We ran r2SCAN on Nb₆CN₅ [Amm2, #38] and found that its volume is 12 Å³/atom.
When gallium tantalate [Cmmm, #65] is calculated with PET-OMAD-S (machine-learned potential), the volume is 11 Å³/atom.
We ran AM05 on ScZrSn [I4mm, #107] and found that its formation energy is -0.4 eV/atom.
We ran HSE06 on Ce₂N₂Se [P-3m1, #164] (-1% biaxial strain parallel to (0001)) and found that its strain normal to the (0001) plane is 0.778 %.
When ScIr₂Ga [Fm-3m, #225] is calculated with PET-OMat-S (machine-learned potential) (remark: without LO-TO splitting), the highest zone-center phonon frequency is 275 cm-1.
When Ga2GeS [I-42d] is calculated with PET-MAD-S 1.6 (machine-learned potential), the lowest optical phonon at the zone centre (negative if imaginary) is 68.18 cm⁻¹, the mean lattice thermal conductivity at 300 K is 7.136 W/(m K), the lattice thermal conductivity across the c axis at 300 K is 7.212 W/(m K), the lattice thermal conductivity along the c axis at 300 K is 6.985 W/(m K) and the mean lattice thermal conductivity at 300 K with a single isotope of each element is 7.240 W/(m K).
When manganese disilicide [P4/mmm, #123] is calculated with PET-OMat-S (machine-learned potential), the volume is 13 Å³/atom.
When HfTi₄Mn [C2/m, #12] is calculated with N12, the volume is 16 Å³/atom.
When lithium hexafluoroplumbate [P-31m, #162] is calculated with PBEsol (remark: without LO-TO splitting), the highest zone-center phonon frequency is 495 cm-1.
We ran r²SCAN+D3(BJ) on HfV₂S₄Se₂ [P-3m1, #164] (lattice fixed to that of HfZr₂S₄Se₂) and found that its density of states within about 0.2 eV of the Fermi level is 0.456 states/eV per atom, its spin polarisation near the Fermi level is 76.75 % and its largest spin moment on one atom is 1.497 μB.
When K₂Ag₂ZrSe₄ [C2/m, #12] is calculated with r2SCAN, the volume is 26 Å³/atom.
We ran PBEsol on BaLaIn₂ [P4/mmm, #123] and found that its bulk modulus is 37 GPa.
We ran PBEsol on Cd3MgS3Se [R3m] and found that its elastic Debye temperature is 223.3 K.
Experimentally, Ba2H3Br (P-3m1) has a volume of 21.56 Å³/atom (diffraction). We ran r2SCAN on Ba2H3Br [P-3m1] and found that its volume is 22 Å³/atom.
When IrRu3 [P63/mmc] is calculated with HSE06 (remark: doubtful), the density of states within about 0.2 eV of the Fermi level is 0.642 states/eV per atom.
We ran HISS+SOC on BaHBrCl [Pm, #6] and found that its calculated smallest direct gap is 6.826 eV.
In experiments on unstrained InVO4 (Cmcm), the highest zone-centre phonon is 918 cm⁻¹ (Raman). When indium vanadate-V (+0.75% biaxial strain parallel to (100)) is calculated with r2SCAN (remark: without LO-TO splitting), the highest zone-center phonon frequency is 823 cm-1.
We ran SevenNet-0 (machine-learned potential) on Na₃H₂F [I4/mmm, #139] and found that its lowest optical phonon at the zone centre (negative if imaginary) is 105.8 cm⁻¹.
When TaW₅Rh₂ [P-4m2, #115] is calculated with OFR2 (remark: doubtful: it includes the strain energy of another functional's geometry), the formation energy is 0.0 eV/atom.
We ran HSE06 on MgCaZn₃O₅ [Imm2, #44] (remark: doubtful: it includes the strain energy of another functional's geometry) and found that its formation energy is -2.0 eV/atom.
When Sc₂InAlN₄ [P4mm, #99] is calculated with M06-SX, the calculated band gap is 1.6 eV.
When Ca₃Ag₂Al [P4/mmm, #123] is calculated with r²SCAN+SOC, the density of states within about 0.2 eV of the Fermi level is 0.618 states/eV per atom.
When LaPtCu₂ [R3m, #160] is calculated with r2SCAN, the density of states within about 0.2 eV of the Fermi level is 0.414 states/eV per atom and the mean Fermi velocity is 4.717 10⁵ m/s.
When Pd₇Sb [Fm-3m, #225] is calculated with SOGGA, the density of states within about 0.2 eV of the Fermi level is 1.185 states/eV per atom.
We ran HSE06 on Bi₂Sc₂AlN₅ [R3m, #160] and found that its calculated band gap is 0.0 eV.
When CoSn2 [I4/mcm] (+3% uniaxial strain along [110], other dimensions held) is calculated with r2SCAN, the lowest optical phonon at the zone centre (negative if imaginary) is 92.41 cm⁻¹.
When AgCu₅ [P4/mmm, #123] (uniaxial [110] strain of -1.5%) is calculated with HSE06 (remark: doubtful: the k-mesh, or the interpolation on it, may be too coarse), the energy relative to the unstrained cell is 0.977 meV/atom and the uniaxial stress, positive in tension is -0.522 GPa.
We ran vdW-DF2 on TiAgCuSn [F-43m, #216] and found that its density of states within about 0.2 eV of the Fermi level is 1.138 states/eV per atom, its mean Fermi velocity is 2.159 10⁵ m/s, its elastic constant C11 is 58.48 GPa, its elastic constant C12 is 77.12 GPa and its elastic constant C44 is 15.43 GPa.
When Ti₄WCu₃ [P4/mmm, #123] is calculated with HSE06 (remark: doubtful), the volume is 15 Å³/atom.
We ran HSE06 on cubic perovskite BaNbO₃ [Pm-3m, #221] and found that its density of states within about 0.4 eV of the Fermi level is 0.212 states/eV per atom.
We ran r²SCAN+SOC on Lu₂SiS [R-3m, #166] (lattice fixed to that of Sc₂SiS) and found that its density of states within about 0.2 eV of the Fermi level is 0.274 states/eV per atom and its mean Fermi velocity is 4.888 10⁵ m/s.
When Na₂CdGeSe₃S [Cm, #8] is calculated with r2SCAN, the static dielectric constant is 14.